DFT results

beryllium silicate (Be2SiO4) (R-3) was studied in r2SCAN meta-GGA, where its Debye velocity vD equals 6.56 km s⁻¹, its maximum sound velocity over all directions equals 11.65 km s⁻¹, its minimum sound velocity over all directions equals 5.56 km s⁻¹, its longitudinal acoustic impedance of the polycrystalline aggregate equals 31.3 MRayl and its Cahill minimum thermal conductivity κ_min at 300 K equals 1.74 W/m·K. Measurements on it find a mean speed of sound of 6.473 km/s (measured elastic constants).